{"compound": "chalcopyrite MnSiP2", "method": "r2SCAN+rVV10", "hole mass in the heaviest direction [mₑ]": 1.47, "holes' distance to the next band at their edge [eV]": 0.61, "electrons' least distance to the next band, among the states near their edge [eV]": 0.14, "holes' least distance to the next band, among the states near their edge [eV]": 0.29, "distance from the electrons' edge to the other spin's [eV]": 0.00, "distance from the holes' edge to the other spin's [eV]": 0.00}
{"compound": "Na2PbMgO4", "space_group": "P2/m", "method": "DFT-PBEsol", "net moment [μB per atom]": 0.00}
{"compound": "KNa2In2As3", "space_group": "P-4m2", "method": "DFT-HSE06", "calculated least direct gap [eV]": 0.45}
{"compound": "RaBaI2F2", "space_group": "P4mm", "method": "DFT-HSE06", "calculated band gap [eV]": 5.15}
{"compound": "ZrTc2", "space_group": "I4/mmm", "method": "DFT-r2SCAN", "volume [Å³ per atom]": 16.6, "experiment": "ZrTc2 (P63/mmc): volume 17.01 Å³/atom (diffraction)"}
{"compound": "LiNiO2", "space_group": "P21/c", "method": "r2SCAN+U", "density [g/cm³]": 4.84, "energy above competing phases [meV/atom]": 4, "experiment": "LiNiO2 (rhombohedral CsCl2I type, R-3m): density 4.81 g/cm³"}
{"compound": "VMoB3", "space_group": "Cmcm", "method": "DFT-r2SCAN", "share of sunlight that a flat surface absorbs [%]": 36, "plasmonic quality −ε1/ε2 at 450 nm": 0.00, "reflectance at 450 nm [%]": 46, "contrast of the reflectance between polarisations at 450 nm [points]": 11}
{"compound": "hexagonal BaBr2", "method": "r2SCAN+rVV10, for one domain at 0 K", "size of the longitudinal piezoelectric coefficient d along c [pC/N]": 0.0}
{"compound": "Sc2MgGaC", "space_group": "P4/mmm", "method": "DFT-r2SCAN", "net moment [μB per atom]": 0.00}
{"compound": "YbNiIn4", "space_group": "Cmcm", "method": "r2SCAN, harmonic", "ratio of the lowest phonon gap's upper edge to its lower (1 if there is no gap) by r2SCAN": 1.11, "top of the phonon spectrum by r2SCAN [cm⁻¹]": 216, "lowest optical phonon at Γ (negative if imaginary) by r2SCAN [cm⁻¹]": 45, "mean frequency of Ni's vibrations by r2SCAN [cm⁻¹]": 165, "root-mean-square displacement of Ni along one axis at 298 K by r2SCAN [Å]": 0.096, "root-mean-square displacement of Ni along one axis at 0 K by r2SCAN [Å]": 0.0455}
{"compound": "KAlTiO4", "space_group": "I-4", "method": "DFT-r2SCAN", "calculated band gap [eV]": 5.14}
{"compound": "Mg2RhPdSb2", "space_group": "P-4m2", "method": "DFT-r2SCAN", "density [g/cm³]": 6.81, "energy above competing phases [meV/atom]": 14, "cohesive energy [eV/atom]": 3.63, "states at Fermi level [per eV per atom]": 0.49}
{"compound": "SrTh(O2)3", "space_group": "Pm-3", "method": "DFT-r2SCAN", "net moment [μB per atom]": 0.00}
{"compound": "Ra2PbF6", "space_group": "Imm2", "method": "DFT-HSE06", "calculated band gap [eV]": 6.37}
{"compound": "KLi2YF6", "space_group": "Fm-3m", "method": "DFT-HSE06", "calculated band gap [eV]": 7.45}
{"compound": "NaSc(SO4)2", "space_group": "C2/m", "method": "r2SCAN+rVV10", "lowest optical vibration at Γ [cm⁻¹]": 79, "highest vibration at Γ, with the longitudinal shift [cm⁻¹]": 1324}